Computed values

bcc chromium metal by MS2 → volume 12.1 Å³ per atom [observed: volume 11.99 Å³/atom (diffraction)]